Calculated properties

Task: estimate the DFT (PBE) result for the (110) surface of Ti3NbN4 (space group P4/mmm) (6.5 Å film).
Answer: theoretical energy gap 0.00 eV

Task: estimate the SCAN result for the (010) surface of In2AlP2As (space group Cm) (10.3 Å film) (remark: doubtful: it includes the strain energy of another functional's geometry).
Answer: γ<sub>surf</sub> 0.74 J/m²

Q: What does DFT (PBEsol) give for Al<sub>2</sub>PSb (space group P-4m2)?
A: The volume is 24.6 A^3/atom.

Q: What does r²SCAN+D3(BJ) give for WMoS<sub>3</sub>Te (space group Pm)?
A: The unit cell dimension a is 5.611 Å, the unit cell dimension b is 3.264 Å, the length of lattice vector c is 6.792 Å, the crystal density is 6.974 g/cc, the nearest-neighbor distance averaged over all atoms is 2.448 Å and the lattice parameter β (conventional cell) is 105.5 degrees.

Task: estimate the DFT (PBE) result for a neutral vacant O site (site 3 of 8) in MgCdZn<sub>2</sub>O<sub>4</sub> (space group P3m1) (periodic cell with 48 atoms).
Answer: mean radial displacement of the defect's first coordination shell (positive outward) -0.166 Å and maximum host-atom displacement 0.324 Å

Q: What does PET-OMat-S (machine-learned potential) give for the (110) surface of Co2PtAl (space group Pmmm) (8.5 Å film)?
A: The γ<sub>surf</sub> is 1.46 J/m².

Q: What does r2SCAN meta-GGA give for Ag<sub>2</sub>PdO<sub>2</sub> (100) (space group Immm) (d<sub>slab</sub> = 10.7 Å)?
A: The WF is 4.86 eV.

Q: What does r2SCAN meta-GGA give for a N-on-O substitution (6-fold site) in Sr<sub>2</sub>ZrSnO<sub>6</sub> (space group I4/m) (8.33% N-doped) (remark: doubtful: the cell's symmetry or starting geometry may have kept it from a lower structure)?
A: The theoretical energy separation between the highest filled and lowest empty states is 0.000 eV.

Q: What does DFT (PBEsol) give for Ag substituting for Mg in MgPbO3 (space group R3c) (12.5% Ag)?
A: The cell spin magnetic moment is 1.074 μB and the largest local spin magnetic moment μ<sub>spin</sub> is 0.449 μB.

Q: What does LAK give for the (001) surface plane of TiO<sub>2</sub>(B) (d<sub>slab</sub> = 6.3 Å)?
A: The CBM depth below vacuum is 4.21 eV.
Measurements on TiO2 (phase not stated) find an electron affinity of 4.2 eV (approximate, solar cell photoanode).

Q: What does PET-MAD-S 1.6 (machine-learned potential) give for BeZn<sub>2</sub>S<sub>3</sub> (space group P3m1)?
A: The lowest zone-center optical phonon frequency (negative if imaginary) is 70.87 cm-1.

Task: estimate the HSE06@PBE result for CdZn3O4 (space group P3m1).
Answer: theoretical minimum direct energy gap 1.676 eV
When CdZn3O4 (alloy, P63mc) is measured, the band gap is 2.46 eV (film, near-band-edge luminescence).

Q: What does PET-OMat-S (machine-learned potential) give for the (010) surface plane of sinoite (Si<sub>2</sub>N<sub>2</sub>O) (d<sub>slab</sub> = 8.3 Å)?
A: The γ<sub>surf</sub> is 2.06 J/m².

Task: estimate the r2SCAN meta-GGA result for a neutral vacant Al site (14-fold site) in ThFe<sub>4</sub>Al<sub>8</sub> (space group C2/m) (periodic cell with 26 atoms).
Answer: mean radial displacement of the defect's first coordination shell (positive outward) -0.012 Å and maximum host-atom displacement 0.143 Å

Task: estimate the r2SCAN meta-GGA result for a neutral P vacancy in Al3PAs2 (space group P3m1) (54-atom cell, from the pure elements) (remark: doubtful: it includes the strain energy of another functional's geometry).
Answer: defect formation energy 4.76 eV

Task: estimate the PBE+D3(BJ) result for an As-on-Te substitution (site 2 of 4) in a sheet of BiSbSeTe<sub>2</sub> (1 in every 8 substituted) (remark: doubtful).
Answer: WF 5.09 eV

Task: estimate the MACE-MPA-0 (machine-learned potential) result for Nb<sub>2</sub>CrMnP<sub>2</sub> (space group Pmn2<sub>1</sub>) (remark: without LO-TO splitting).
Answer: highest-frequency Γ mode without LO–TO splitting 401 cm-1

Q: What does DFT (PBE) give for a neutral N interstitial in ZnAg<sub>3</sub> (space group Cmmm) (periodic cell with 32 atoms)?
A: The maximum host-atom displacement is 0.235 Å.

Q: What does DFT (PBEsol) give for the (11-20) surface of H2Cd2O2BrCl (space group P3m1) (3.7 Å film)?
A: The γ<sub>surf</sub> is 0.27 J/m².

Q: What does GFN1-xTB (tight binding) give for Ge substituting for Si (site 3 of 5) in PbSi5C6 (space group Cm) (1 in 10)?
A: The theoretical largest energy gap near the Fermi level is 1.704 eV and the theoretical energy separation between the highest filled and lowest empty states is 1.704 eV.

Q: What does DFT (PBE) give for SiGe (space group P1)?
A: The formation energy is 0.18 eV per atom.

Task: estimate the DFT (PBEsol) result for CuPt-ordered In<sub>2</sub>PAs (11-20) (d<sub>slab</sub> = 8.5 Å).
Answer: γ<sub>surf</sub> 0.60 J/m²

Task: estimate the DFT (PBE) result for Ti<sub>3</sub>Nb (100) (space group I4/mmm) (d<sub>slab</sub> = 6.0 Å).
Answer: nearest-neighbor distance averaged over all atoms 2.727 Å, slab thickness between the outermost nuclei 3.770 Å and shortest nearest-neighbor distance 2.710 Å

Task: estimate the DFT-LDA result for rhombohedral Sb (0001) (space group R-3m) (d<sub>slab</sub> = 7.4 Å) (remark: doubtful: it includes the strain energy of another functional's geometry).
Answer: γ<sub>surf</sub> 0.35 J/m²

Q: What does vdW-DF give for a neutral vacant Co site in CoNiSi<sub>4</sub> (space group P4/mmm) (relative to the pure elements, supercell of 24 atoms) (remark: doubtful: it includes the strain energy of another functional's geometry)?
A: The defect formation energy is 2.35 eV.

Task: estimate the DFT (PBEsol) result for LiFeP (100) (space group P4/nmm) (d<sub>slab</sub> = 7.4 Å) (remark: doubtful: it includes the strain energy of another functional's geometry).
Answer: γ<sub>surf</sub> 1.85 J/m²

Q: What does PET-OMAD-S (machine-learned potential) give for Na substituting for K in KAu4Sn2 (space group I4/mcm) (1 in 4)?
A: The energy of substitution is 0.18 eV.

Task: estimate the revPBE result for Ga<sub>2</sub>PAs (11-20) (space group P3m1) (d<sub>slab</sub> = 7.8 Å).
Answer: γ<sub>surf</sub> 0.44 J/m²

Q: What does r2SCAN meta-GGA give for ZrCuSiAs (100) (space group P4/nmm) (d<sub>slab</sub> = 3.6 Å)?
A: The mean density of states in a window of roughly ±0.2 eV centred on E<sub>F</sub> is 0.403 states/eV per atom.

Q: What does DFT (PBE) give for NaBiS<sub>2</sub> (space group Fdd2)?
A: The formation energy is -0.74 eV per atom.

Task: estimate the PET-MAD-S 1.6 (machine-learned potential) result for CsSrF3 (space group Pm-3m).
Answer: v<sub>L</sub> (polycrystal) 4.138 km/s, transverse sound velocity v<sub>t</sub> of the polycrystalline aggregate 2.267 km/s and Debye temperature from elastic wave velocities 270.1 K

Task: estimate the r2SCAN meta-GGA result for NaLiGa<sub>2</sub>Te<sub>4</sub> (100) (space group I-4) (d<sub>slab</sub> = 16.9 Å).
Answer: theoretical energy gap 1.77 eV